- cubic Pb3YS4 (space group No. 221): LDA cell volume per atom 23.9 Å³/atom
- CaAuBi (space group F-43m): LDA near-Fermi-level density of states (DOS, window half-width ≈ 0.2 eV) 0.116 states/eV per atom
- anatase (titania): PBEsol c44 46.34 GPa, Poisson's ratio νH in the Hill approximation 0.362, longitudinal acoustic velocity (polycrystalline average) 8.281 km/s, aggregate shear-wave velocity VS 3.846 km/s, θD^el 573.9 K [experimental value: TiO2 (P42/mnm): transverse speed of sound = 5.14 km/s (Voigt-Reuss-Hill average of measured elastic constants); TiO2 (rutile, P42/mnm): Poisson's ratio = 0.29, longitudinal speed of sound = 9.21 km/s, Debye temperature = 760 K]
- cubic strontium fluoride (space group No. 225): PBEsol wavenumber of the lowest-lying optical phonon at the Brillouin zone centre (negative if imaginary) 215.2 cm⁻¹, direction-averaged lattice contribution to the thermal conductivity at 300 K 7.925 W/mK, average lattice thermal conductivity of the isotopically pure crystal at 300 K 7.935 W/mK [experimental value: thermal conductivity = 9.035 W/(m K) (300 K)]